Computed values

Task: estimate the HSE06 on r2SCAN geometries result for an O atom (bonded to 3 In and 1 Zn; 2.76 Å from the defect) at an O vacancy (charge 0; the missing O was bonded to 2 In and 2 Zn; nearest metals In at 1.7 Å, Zn at 2.3 Å, In at 2.5 Å, Zn at 2.6 Å and Zn at 3.1 Å) in In-Zn-O in the amorphous phase (In:Zn at. ratio 1:3) (remark: such values missed their lab check; a learned potential made the glass; it may ionize in a larger cell; includes a lasting rearrangement of the glass).
Answer: ¹⁷O quadrupole coupling C_Q (eQV_zz/h) 2.35 MHz

Q: What does PBEsol (partly with r2SCAN force constants) + T-matrix and Boltzmann transport give for F on O's site in wurtzite BeO (P63mc) (charge +1, no free-carrier scattering, averaged over directions) (remark: the same calculation in r2SCAN missed its lab check on dopants that give free carriers; the defect's scattering is probably a little low)?
A: The defect density required to reduce the lattice thermal conductivity by 10% at 300 K is 1.9e+19 cm⁻³ and the defect density required to reduce the lattice thermal conductivity by 50% at 300 K is 2.5e+20 cm⁻³.

Task: estimate the PBEsol result for Ba₄Bi₃ (No. 220) (r2SCAN-relaxed structure) (remark: without dispersion, so weakly bound layers or chains may lie too far apart).
Answer: ρλ at constant λ 45.2 ×10⁻¹⁶ Ω m²

Q: What does LDA give for rock salt GaN with Sc on 33.3% of the cation sites (stress-free, one quasi-random Ga32Sc16N48 cell) (remark: the same calculation in HSE06 missed its lab check)?
A: The theoretical bandgap energy (counting any defect levels) is 1.78 eV.

Task: estimate the r²SCAN result for polar orthorhombic (Pca21) ZrO2 with Ge on 6.25% of the cation sites ((111) film at -2% biaxial strain, one quasi-random Zr30Ge2O64 cell) (remark: not checked against measurements).
Answer: mean static k value at fixed strain 30.3, εzz^S (static, z along the film normal) 33.6, average ion-clamped dielectric constant ε∞ 4.96, static dielectric constant along the long a axis at fixed strain 20.2, εb at fixed strain (static) 29.6 and εcc(0) at fixed strain, c being the polar axis 41.0

Task: estimate the HSE06//r2SCAN+rVV10 result for Si(110) with top-site H termination (one H per top Si atom) and 2.4 Br per nm² substituted for H (lateral cell area of 1.25 nm²) (remark: r2SCAN+rVV10 missed its lab check on level shifts).
Answer: valence band maximum of the slab's upper half relative to vacuum -5.54 eV and local LUMO energy in the slab's upper half (vacuum level as zero) -3.90 eV

Task: estimate the r2SCAN+rVV10 result for one In atom on free-standing single-layer h-BN with an SW (55-77) defect (landing site when arriving from above) (remark: this method missed its lab check; the atom heals the defect).
Answer: height above the mid-plane of the sheet 3.00 Å

Task: estimate the HISS result for S on O's site in α-Al2O3 (R-3c) (net spin 1 μB at charge +3 and 0 μB at charge +2, in a metastable form at charge +3) (remark: one charge is never the lowest (negative U); this method missed its lab check).
Answer: charge-state transition level (+3/+2) referenced to the VBM 0.92 eV and charge-state transition level (+3/+2) under the CBM 8.52 eV

Q: What does r2SCAN+rVV10//rev-vdW-DF2 give for the (211) surface of NiAl (Pm-3m) (remark: not checked against measurements)?
A: The E_vac − EF is 4.51 eV.
In the lab, NiAl (Pm-3m) shows a work function of 4.8 eV (single crystal, (110) face).

Task: estimate the transition-state theory on rev-vdW-DF2//r2SCAN+rVV10 result for the reaction Mo(CO)6 → Mo(CO)5* + CO* at a full inhibitor layer of acetylacetone (enol) (bound by Hacac → C5H7O2* + ½ H2; 3.3 per nm²) on bare molybdenum(110) (A = 1.54 nm², P = 10 Pa) (remark: not checked against measurements; a by-product's leaving isn't counted; from a constrained structure, not a true saddle; the product can fall back, so it assumes a further step that takes 1 s; with estimated vibrations).
Answer: log10 of the site-normalised net rate (s⁻¹) at 150 °C, parallel reactions not considered -23.0, log10 of the site-normalised net rate (s⁻¹) at 250 °C, parallel reactions not considered -21.5 and log10 of the site-normalised net rate (s⁻¹) at 350 °C, parallel reactions not considered -20.5

Task: estimate the r²SCAN result for a Si dangling bond (backed by three Si, a model of the Pb1 centre) near the interface of Si(001) surface covered with SiO₂ (0.6 Å into the Si from interface 2, total charge 0, reaction: Si-H + H2O → Si-OH + H2) (remark: one path at one site in one model; the products have a lower arrangement; only H's modes are counted; not checked against measurements).
Answer: forward-barrier shift from zero-point motion with hydrogen -0.183 eV, change in forward barrier height due to zero-point energy, deuterated -0.130 eV, zero-point energy correction to the reverse barrier for hydrogen -0.054 eV, change in reverse barrier height due to zero-point energy, D case -0.038 eV, zero-point vibrational energy (ZPVE) correction to the energy of reaction, with H -0.129 eV and ZPE correction to the reaction energy (D) -0.091 eV

Task: estimate the r²SCAN result for InP (F-43m) with Be on 6.25% of the In sites (1.2×10²¹ cm⁻³) (periodic array of neutral dopants, at the undoped r2SCAN+rVV10 lattice, no spin-orbit coupling) (remark: not checked against measurements).
Answer: Fermi level position below the valence band maximum of the undoped host at the same hole concentration with a jellium background 0.271 eV